DFT results

PBE run on Ru2CuAl in #31 finished: DOS near E_F (about ±0.2 eV) = 0.934 states/eV per atom
revPBE run on face-centered cubic Au finished: DOS near E_F (about ±0.2 eV) = 0.286 states/eV per atom, mean Fermi velocity ⟨v_F⟩ = 13.61 10⁵ m/s
r²SCAN run on Ba3BPO3 in #194, +2% biaxial strain in the (0001) plane, other dimensions held finished: lowest zone-centre optic mode frequency (negative when imaginary) = 43.56 1/cm, average electronic part of the relative permittivity = 4.677, n_avg (long-wavelength limit, mean over directions) = 2.163
GLLB-SC run on BaPbZr2O6 in #123 (remark: doubtful) finished: hole eff. mass (directional harmonic avg.) = 1.915 m_e
r2SCAN+D3(BJ) run on HgGaSSe in #160 finished: formation energy = -0.22 eV/atom
PET-OMat-S (machine-learned potential) run on Fe2CoPd in #123 finished: elastic stiffness c44 = 90.05 GPa
LDA run on zinc-blende AlP, +3.38% shear strain between [110] and [001] finished: mean nearest-neighbor separation = 2.339 Å, min. P–1NN distance = 2.339 Å, longest center-to-vertex distance in the P coordination polyhedron = 2.368 Å
MACE-MPA-0 (machine-learned potential) run on SrPbRu2O6 in #121, +2% biaxial strain in the (110) plane finished: strain energy per atom = 6.689 meV per atom, mean in-plane stress σ_∥ (positive = tensile) = 4.142 GPa
PBE run on Ga2AlSb3 in #44, +3% uniaxial strain along [100], other dimensions held finished: strain energy per atom = 6.715 meV per atom, uniaxial stress (tension positive) = 2.370 GPa
PBEsol run on Na2Ba2H3F3 in P-4m2, at 12 GPa finished: hole eff. mass (directional harmonic avg.) = 1.302 m_e
LDA run on AgCuSe in #63, at 15 GPa finished: volume = 14.1 Å³ per atom [lab value: AgCuSe (Pmmn) at ambient pressure: volume 17.57 Å³/atom (diffraction)]
PBEsol run on CaTi3O6 in #123 finished: DOS near E_F (about ±0.2 eV) = 0.414 states/eV per atom, degree of spin polarisation around E_F = 72.48 %, maximum spin magnetic moment on a single atom = 1.469 Bohr magnetons
PET-OMat-S (machine-learned potential) run on PtRuGeSi in #4 finished: lowest zone-centre optic mode frequency (negative when imaginary) = 57.28 1/cm
PBEsol run on MgNd2Cu2 in #127, -0.8% biaxial strain in the (001) plane finished: net spin moment = 1.49 Bohr magnetons per atom
SevenNet-0 (machine-learned potential) run on SnZnSi2O6 in #15 finished: volume = 13.9 Å³ per atom
PBEsol run on beta-MoGe2 in I4/mmm, -0.5% biaxial strain in the (001) plane finished: DOS near E_F (about ±0.2 eV) = 0.243 states/eV per atom, mean Fermi velocity ⟨v_F⟩ = 4.053 10⁵ m/s, strain energy per atom = 1.062 meV per atom, mean in-plane stress σ_∥ (positive = tensile) = -2.078 GPa